- platinum monogermanide in R-3m: rev-vdW-DF2 mean atomic volume 22 Å³ per atom; vs measured: PtGe (Pnma): volume 16.08 Å³/atom (diffraction)
- Nb2InC MAX phase in P63/mmc, -0.75% biaxial strain in the (11-20) plane: WC near-Fermi-level density of states (DOS, window half-width ≈ 0.2 eV) 0.452 states/eV per atom
- Na2TaNbO6 in P4/mmm: DFT (PBE) mean atomic volume 13 Å³ per atom
- ZnTe5 in Pmna, in the unit cell of CdTe5: optB88-vdW (remark: doubtful) near-Fermi-level density of states (DOS, window half-width ≈ 0.4 eV) 0.545 states/eV per atom
- Bi2SeTe2 in R3m: r2SCAN meta-GGA (remark: doubtful: it includes the strain energy of another functional's geometry) formation energy -0.3 eV/atom; vs measured: Bi2SeTe2 (R-3m): formation enthalpy -102 kJ/mol, or -0.211 eV per atom (at 298 K, by electromotive force measurements)
- scandium disilicate in P21/m, in the unit cell of Y2Si2O7: DFT (PBEsol) (remark: without LO-TO splitting) maximum zone-center phonon frequency (no LO-TO splitting) 965 cm⁻¹
- WSiC2 in P3m1, P3m1 ordering, 38% unlike pairs: PET-OMat-S (machine-learned potential) mean atomic volume 12 Å³ per atom
- Sr2HfSnO6 in P4/m, +1.6% uniaxial strain along [100]: DFT (PBEsol) hole conductivity effective mass (directional harmonic mean) 1.145 m_e
- Heusler MnCo2Si in Fm-3m: r2SCAN meta-GGA bulk modulus 238 GPa
- Pb2ZrTiO6 in P4mm: RPBE calculated minimum direct energy gap 2.022 eV
- CdMgS2 in Cm: DFT (PBEsol) formation energy -1.0 eV/atom
- Sr2BiNbO6 in P4/mmm: MACE-MPA-0 (machine-learned potential) G_Hill 48.71 GPa, aggregate Young's modulus Y (VRH) 128.8 GPa, C11 189.8 GPa, C12 122.5 GPa, C13 56.20 GPa, C33 234.1 GPa
- NbSn2 in Fddd: PET-MAD-S 1.6 (machine-learned potential) mean atomic volume 22 Å³ per atom; vs measured: volume 22.12 Å³/atom (diffraction)
- MoSSe in P3m1: PET-MAD-S 1.6+D3(BJ) (machine-learned potential) mean atomic volume 19 Å³ per atom
- zirconium titanate in I-4m2: HSE06 hybrid DFT calculated bandgap energy 3.8 eV; vs measured: ZrTiO4 (alloy, Pbcn): band gap 3.65 eV (diffuse reflectance at room temperature)
- YSe in Fm-3m, on the lattice of YS: DFT (PBEsol) mean nearest-neighbour distance 2.730 angstrom, average distance from the Se site to its 6 nearest neighbors 2.730 angstrom